DFT results

Mg4Hg2SeSTe4 (space group C2) was studied in revTPSS, where its electron band mass equals 0.14 mₑ.
Ir3Co7 (space group P3m1) (at 2.5 GPa) was studied in PET-OMat-S (machine-learned potential), where its volume equals 12.1 Å³ per atom.
Within CHGNet 0.3.0 (machine-learned potential), Pt$_{3}$TeO$_{6}$ (space group R3) (remark: doubtful: it relaxed to a cell whose proportions differ from the given one's by over 8%) is found to have a volume of 14.7 Å³ per atom.
Within LDA, HfMo3N4 (space group P4/mmm) (remark: doubtful: it includes the strain energy of another functional's geometry) is found to have a heat of formation of -0.86 eV atom⁻¹.
WNbMo$_{2}$ (space group P2/m) was studied in GGA-PBEsol, where its theoretical density equals 12.24 g/cm3, its average distance from each atom to its closest neighbor equals 2.733 Å, its lattice parameter a equals 2.752 Å, its b-axis length equals 4.460 Å, its unit-cell edge length c equals 5.259 Å and its angle between the a and c axes of the conventional cell equals 99.90 °.
Within PBE0@PBE, GeSi$_{3}$ (space group P3m1) (+1.6% uniaxial strain along [0001]) is found to have a calculated band-gap energy of 1.55 eV.
Within PET-OMat-S (machine-learned potential), V$_{3}$MoO$_{6}$ (space group R3) (remark: doubtful: it relaxed to a cell whose proportions differ from the given one's by over 8%) is found to have a volume of 11.2 Å³ per atom.
Within GGA-PBE, KAgO (space group F-43m) is found to have a heat of formation of -0.36 eV atom⁻¹.
Within PET-OMat-S (machine-learned potential), TlBiS$_{2}$ (space group R$\bar{3}$m) (+1.5% biaxial strain in the (0001) plane, other dimensions held) is found to have an elastic strain energy of 3.638 meV per atom and a mean biaxial stress (tension positive) of 1.362 GPa.
Within GGA-PBEsol, BaSrTi$_{2}$O$_{6}$ (space group P4/mmm) (-2.4% uniaxial strain along [110], other dimensions held) is found to have an average distance from each atom to its closest neighbor of 2.100 Å, a shortest O–neighbor distance in the first coordination shell of 1.928 Å and a longest O bond length in the first coordination shell of 2.006 Å.
Within LDA, AlBNAs (space group R3m) is found to have a heat of formation of -0.83 eV atom⁻¹.
Within PBE+U, Na$_{3}$Fe$_{3}$TiO$_{8}$ (space group P2/m) is found to have a lattice parameter a of 5.240 Å, a b-axis length of 6.049 Å, a unit-cell edge length c of 5.801 Å and an angle between the a and c axes of the conventional cell of 108.0 °.
Within PET-OMAD-S (machine-learned potential), KInSTe (space group Pmm2) is found to have a volume of 35.9 Å³ per atom.
In$_{3}$Cu$_{3}$Sn$_{2}$ (space group Pmm2) was studied in MACE-MPA-0 (machine-learned potential) (remark: without LO-TO splitting), where its top zone-centre optical mode equals 181 cm^-1.
Within GGA-PBEsol, WRuIrCo (space group Pmmm) (-0.75% uniaxial strain along [100]) (remark: without LO-TO splitting) is found to have a top zone-centre optical mode of 220 cm^-1.
Ti$_{3}$CN$_{2}$ (space group P$\bar{3}$m1) (+0.8% biaxial strain in the (0001) plane) was studied in GGA-PBE, where its density of states N(E) averaged over approximately E$_{F}$ ± 0.2 eV equals 0.398 states/eV per atom, its elastic strain energy equals 2.041 meV per atom and its mean biaxial stress (tension positive) equals 4.394 GPa.
Ga$_{3}$PAs$_{2}$ (space group Cm) was studied in GLLB-SC, where its electron band mass equals 0.06 mₑ.
arsenopyrite (FeAsS) (-2% biaxial strain in the (100) plane) was studied in LDA, where its volume equals 13.2 Å³ per atom. As measured, unstrained FeAsS (P21/c) has a volume of 14.62 Å³/atom (diffraction).
Within GGA-PBE, PdPtGeSi (space group Pm) (at 2.5 GPa) is found to have a volume of 15.7 Å³ per atom.
c-HfO$_{2}$ was studied in PET-MAD-S 1.6+D3(BJ) (machine-learned potential), where its volume equals 10.7 Å³ per atom. Experimentally, it has a volume of 11.15 Å³/atom (diffraction).
Within GGA-PBEsol, RuV$_{3}$O$_{8}$ (space group Cmmm) (-0.5% uniaxial strain along [001]) is found to have a net spin moment of 0.06 Bohr magnetons per atom.
ScTaC$_{2}$ (space group P6$_{3}$/mmc) was studied in GGA-PBEsol, where its volume equals 11.4 Å³ per atom.
A nanosheet of GaSe was studied in GGA-PBEsol, where its ionization potential equals 5.90 eV.
GeSiO$_{4}$ (space group F$\bar{4}$3m) was studied in SevenNet-l3i5 (machine-learned potential), where its heat of formation equals -2.14 eV atom⁻¹.
Ta$_{4}$RuS$_{8}$ (space group P$\bar{3}$m1) (+3% biaxial strain in the (0001) plane, other dimensions held) was studied in PBE+D3(BJ), where its density of states N(E) averaged over approximately E$_{F}$ ± 0.4 eV equals 0.477 states/eV per atom, its elastic strain energy equals 26.45 meV per atom and its mean biaxial stress (tension positive) equals 7.946 GPa.
Within GGA-PBE, Ta$_{2}$As$_{3}$P (space group Cm) (+2% uniaxial strain along [001]) is found to have a calculated band-gap energy of 0.00 eV.
GeSc$_{2}$SeTe$_{3}$ (space group Imm2) was studied in TPSS, where its calculated lowest direct bandgap equals 0.289 eV.
Within PBE0@PBE, Cs$_{2}$Pb$_{2}$ClBr$_{5}$ (space group Fmm2) (-0.8% biaxial strain in the (010) plane) is found to have a calculated band-gap energy of 2.98 eV.
Ca$_{3}$Ga (space group Fm$\bar{3}$m) was studied in r²SCAN+D4, where its volume equals 30.0 Å³ per atom.
SiGe (space group Imm2) was studied in GFN1-xTB (tight binding) (remark: without LO-TO splitting), where its top zone-centre optical mode equals 435 cm^-1. Measurements on Si0.5Ge0.5 (diamond-type random alloy, Fd-3m) find a highest zone-centre phonon of 490 cm⁻¹ (film, 300 K, Raman scattering).
CaC2-type BaO$_{2}$ (+1% uniaxial strain along [100]) was studied in WC, where its hole eff. mass (directional harmonic avg.) equals 2.934 mₑ, its elastic strain energy equals 0.449 meV per atom and its uniaxial stress σ (positive in tension) equals 1.014 GPa.
Within GGA-PBEsol, CaTi$_{2}$GeO$_{6}$ (space group Fm$\bar{3}$m) (at 3 GPa) is found to have a lowest Γ-point phonon frequency excluding acoustic modes (imaginary reported as negative) of -237.2 cm^-1.